Calculated properties

PBEsol run on LaCuOSe (P4/nmm, no. 129), (110) in-plane biaxial strain of -1% finished: volume per atom = 17 A^3/atom [experiment: unstrained LaCuOSe (P4/nmm): volume 18.19 Å³/atom (diffraction)]
PBE run on V4CP2 (P-62m, no. 189), -3% strain applied along the [11-20] axis finished: volume per atom = 12 A^3/atom
PBE run on GaAlAsSb (R3m, no. 160) finished: B_0 = 52 GPa
PBEsol run on indium gallium aluminum nitride (InGa3Al4N8) (Cm, no. 8), +1% strain applied along the [001] axis finished: electron band mass = 0.23 mₑ
r2SCAN run on CsCu2Br3 (Cmcm), +1% uniaxial strain along [010] finished: directionally averaged hole effective mass (harmonic mean) = 2.105 mₑ, elastic strain energy = 0.037 meV atom⁻¹, applied uniaxial stress (σ > 0 for tension) = 0.104 GPa
r2SCAN run on RuNiGeSi (Pmn21, no. 31) finished: E_form = -0.4 eV per atom
GFN1-xTB (tight binding) run on molybdenum rhenium sulfide (Mo3ReS8) (P-6m2, no. 187), -3.6% (0001) biaxial strain, out-of-plane dimension fixed (remark: doubtful: it relaxed to a cell whose proportions differ from the given one's by over 8%) finished: electronic density of states near the Fermi level (within about 0.4 eV) = 0.246 states/eV per atom, elastic strain energy = 29.74 meV atom⁻¹, mean biaxial stress (tension positive) = -7.753 GPa
PBEsol run on B4N3P (Cm, no. 8), sheared by +2.4% between the [010] and [100] axes finished: directionally averaged hole effective mass (harmonic mean) = 0.340 mₑ, elastic strain energy = 2.999 meV atom⁻¹, shear stress = 5.505 GPa